LiBiSiO4 (Pnma) was studied in DFT (r2SCAN), where its bulk modulus B$_{0}$ equals 72 GPa.

Experiment gives Fe3Ga (Fm-3m) an ordered moment of 2.5 μB (for Fe). D019 Fe$_{3}$Ga was studied in DFT (PBEsol), where its maximum local magnetic moment equals 2.14 Bohr magnetons, its saturation magnetisation μ_0M_s equals 1.60 T, its spin polarization ratio at the Fermi energy (absolute value) equals 10 % and its energy of the lowest non-ferromagnetic order relative to the ferromagnetic state equals 57 meV per magnetic atom.

Ni$_{8}$MnRh$_{15}$O$_{32}$ (P1, No. 1) was studied in r2SCAN+U (remark: the magnetic order is undecided), where its maximum local magnetic moment equals 3.41 Bohr magnetons, its saturation magnetisation μ_0M_s equals 0.08 T and its energy of the lowest non-ferromagnetic order relative to the ferromagnetic state equals -9 meV per magnetic atom.

Hf2AlN MAX phase (P63/mmc) (no spin) was studied in DFT (r2SCAN), where its calculated electronic band gap equals 0.00 eV.

Within the study of doping limits (r2SCAN+rVV10, against HSE06's band edges), CuHgInTe3 (I-42d) is found to have a p-type doping limit relative to the valence band maximum of -0.01 eV, an upper limit of the Fermi level under n-type doping, measured down from the CBM of 0.21 eV and a min(n-type doping limit below CBM, p-type doping limit above VBM) of -0.01 eV.

Sc$_{3}$Se (001) (Cmcm, No. 63) was studied in DFT (r2SCAN), where its E$_{surf}$ equals 1.17 J/m2.

Cs$_{2}$Pd$_{2}$Hg (100) (Immm, No. 71) (slab: large) was studied in DFT (r2SCAN), where its energy of oxygen adsorption with the regularized-restored SCAN (r²SCAN) functional equals 0.33 eV.

Within r2SCAN+rVV10, Cs$_{2}$PSe$_{5}$ (P$\bar{1}$, No. 2) is found to have a cell volume per atom of 34.6 Å^3/atom.

Within r2SCANh, spiroffite (Mn$_{2}$Te$_{3}$O$_{8}$) is found to have a magnetic moment per atom of 0.00 μB per atom.

Y$_{2}$AlS (010) (Cmcm, No. 63) was studied in DFT (r2SCAN), where its E$_{surf}$ equals 0.77 J/m2.

Within r2SCAN+rVV10, chalcopyrite silver gallium selenide is found to have a shear modulus of 15 GPa and a Young's modulus of 41 GPa.

Within DFT (r2SCAN), W$_{24}$Mo$_{7}$Ge (Fm$\bar{3}$m, No. 225) is found to have a shear modulus of 147 GPa and a Young's modulus of 381 GPa.

RbBiClF3 (Pbca) was studied in G₀W₀@r2SCAN (with r2SCAN's spin-orbit coupling added), where its minimum vertical band gap from one-shot GW with spin-orbit coupling equals 6.75 eV and its calculated difference between the direct and fundamental band gaps (G0W0+SOC) equals 0.11 eV.

C$_{4}$N$_{6}$ (Cmce, No. 64) was studied in r2SCAN+rVV10, where its shear modulus equals 6 GPa and its Young's modulus equals 16 GPa.

Within DFT (r2SCAN), the (111) surface of ScZr3N (Pm-3m) is found to have a vacuum work function of 4.10 eV.

KAgBiCl$_{5}$ (C2/c, No. 15) was studied in DD-r2SCANH with spin-orbit coupling, where its calculated electronic band gap equals 4.00 eV.

Al$_{2}$TeSe$_{2}$ (Cc, No. 9) was studied in G0W0 with spin-orbit coupling, where its calculated electronic band gap equals 2.40 eV.

Within hybrid DFT (HSE06), Zn$_{3}$AuGaS$_{5}$ (P1, No. 1) is found to have a calculated lowest direct bandgap of 2.45 eV and a calculated fundamental gap including spin–orbit effects of 2.38 eV.

Within r2SCAN+rVV10, the (001) surface of Cu2ZnSiTe4 (I-42m) (another cut) (remark: may be polar) is found to have an E$_{surf}$ of 1.07 J/m2.

Ba$_{5}$SnIr$_{4}$O$_{18}$ (P1, No. 1) was studied in DFT (r2SCAN) (remark: the magnetic order is undecided), where its maximum local magnetic moment equals 0.97 Bohr magnetons, its saturation magnetisation μ_0M_s equals 0.10 T and its energy of the lowest non-ferromagnetic order relative to the ferromagnetic state equals -33 meV per magnetic atom.

CeMoF$_{6}$ (P312, No. 149) was studied in r2SCAN+U, where its calculated density equals 4.38 g/cm³ and its E$_{compound}$ − E$_{competing}$ phases equals 79 meV/atom.

Within DFT (r2SCAN), a helium interstitial defect (He$_{\mathrm{i}}$) in Sc$_{2}$Ti$_{2}$N$_{3}$ (C2/m, No. 12) is found to have an interstitial helium binding energy of -2.38 eV, a volume occupied by a single inserted He atom of 3.1 Å³ and a change in total magnetic moment of the cell on adding one He atom of 0.00 Bohr magnetons.

Within B3LYP, LiAu31S16 (R-3m) (no spin) is found to have a calculated electronic band gap of 3.29 eV.

Within r2SCAN+rVV10, CsNdS$_{2}$ (P6$_{3}$/mmc, No. 194) is found to have a bulk modulus B$_{0}$ of 44 GPa.

Experiment gives La3Si2O7Cl3 (P21) a volume of 16.28 Å³/atom (293 K, diffraction). Within DFT (r2SCAN), La$_{3}$Si$_{2}$O$_{7}$Cl$_{3}$ (P2$_{1}$, No. 4) is found to have a cell volume per atom of 16.4 Å^3/atom.

In the lab, CoAsS (Pca21) shows a volume of 14.51 Å³/atom (diffraction). Within DFT (r2SCAN), cobalt sulfarsenide (CoAsS) (Pmn2$_{1}$, No. 31) is found to have a cell volume per atom of 14.7 Å^3/atom.

Ca$_{3}$IrZn$_{2}$ (201) (Pnma, No. 62) was studied in DFT (PBEsol), where its E$_{surf}$ equals 0.67 J/m2.

Measurements on InGaS3 (P61) find a band gap of 2.73 eV (imaging spectroscopic ellipsometry). InGaS3 (Cmc21) was studied in an optimally tuned hybrid with spin-orbit coupling, where its calculated electronic band gap equals 3.15 eV.

Within DFT (r2SCAN), Bi$_{3}$Cu$_{4}$InW$_{8}$O$_{32}$ (P$\bar{1}$, No. 2) is found to have a shear modulus of 46 GPa and a Young's modulus of 119 GPa.

Co$_{7}$Ir (Fm$\bar{3}$m, No. 225) was studied in DFT (r2SCAN), where its maximum local magnetic moment equals 2.02 Bohr magnetons, its saturation magnetisation μ_0M_s equals 1.80 T, its spin polarization ratio at the Fermi energy (absolute value) equals 50 % and its energy of the lowest non-ferromagnetic order relative to the ferromagnetic state equals 138 meV per magnetic atom.

Within DFT (r2SCAN), TiWCu (P4/nmm, No. 129) is found to have a shear modulus of 90 GPa and a Young's modulus of 233 GPa.

Sc$_{6}$Pt$_{5}$Ge (P2/m, No. 10) was studied in DFT (r2SCAN), where its formation energy equals -1.20 eV per atom.